Calculated properties

Co₃Pt₄Cu (space group P4/mmm), (110) face, 9.5 Å slab
functional: DFT (PBEsol)
calculated band gap: 0.00 eV

Ga4NP2Sb (space group Fmm2)
functional: HSEsol
calculated band gap: 1.65 eV

NbN (space group Pm-3m)
functional: PBEsol+DMFT
calculated band gap: 0.00 eV
measured: NbN (Fm-3m): band gap 0 eV (a metal, no gap)

Zr₂Sn (space group I4/mmm), (100) face, 9.3 Å slab
functional: WC
calculated band gap: 0.00 eV

Sn2TeSeO10 (space group C2)
functional: B3PW91
calculated band gap: 3.42 eV

BaAgZn₂ (space group R3m), (11-20) face, 6.7 Å slab
functional: HISS
calculated band gap: 0.00 eV

MgSc5N6 (space group C2/m), (010) surface, 4.7 Å film
functional: HISS
calculated band gap: 0.00 eV

ordered Sr₂PtCd₃Al₂.₅Ga₁.₅ (space group Fmm2)
functional: r²SCAN+SOC
calculated band gap: 0.00 eV

La₃ScO₆ (space group Amm2)
functional: r²SCAN+D3(BJ)
calculated band gap: 4.09 eV

TaPt, slab model of the (110) surface, thickness ≈ 9 Å, indexed as {11-22} in the underlying hexagonal cell
functional: HSE12
calculated band gap: 0.00 eV

B1 MgTe
functional: HSE06 hybrid DFT
calculated band gap: 1.08 eV
measured: MgTe (F-43m): band gap 3.5 eV (quoted in the Experimental column of Table 1)

SrIr2SnSb (space group P4/nmm), (100) surface, 8.8 Å film
functional: HSE06 hybrid DFT
calculated band gap: 0.00 eV